Simulation summary

We ran optB88-vdW on Sc2IrNi [Cmmm] and found that its density of states within about 0.4 eV of the Fermi energy is 0.564 states/eV per atom.
When Mg7ZnGe4 [P-43m] is calculated with SevenNet-0 (machine-learned potential), the atomic volume is 21.4 Å^3/atom.
When A15 Fe [Pm-3n] (+2.4% (001) biaxial strain, out-of-plane dimension fixed) is calculated with MACE-MPA-0 (machine-learned potential) (remark: without LO-TO splitting), the highest-frequency Γ mode without LO–TO splitting is 270 cm^-1.
When orthorhombic ordered Mg0.5Zn0.5Se [Pna21] is calculated with hybrid DFT (HSE06), the ΔE_f is -1.14 eV/atom.
We ran hybrid DFT (HSE06) on tetragonal MoO3 [P4/ncc] and found that its ΔE_f is -1.85 eV/atom. In the lab, MoO3 (Pnma) shows a formation enthalpy of -745.3 kJ/mol (298 K, Kubaschewski thermochemical tables).
When triclinic ZnFeP2O7 [P1] is calculated with DFT (PBEsol), the ΔE_f is -1.90 eV/atom.
When InGa3Al2Sb6 [P3m1] is calculated with DFT (PBEsol), the C44 is 21.76 GPa, the ν_VRH is 0.273, the H_V (empirical estimate) is 4.018 GPa, the polycrystalline longitudinal sound velocity is 4.062 km s⁻¹, the v_t (polycrystal) is 2.271 km s⁻¹ and the θ_D from the mean sound velocity is 243.0 K.
We ran DFT (PBEsol) on trigonal CaRh2O6 [P-31m] and found that its density is 5.105 g/cm^3, its mean NN distance is 1.981 angstrom, its cell parameter a is 5.160 angstrom, its lattice constant c is 4.823 angstrom and its average distance from the Rh site to its 6 nearest neighbors is 1.934 angstrom.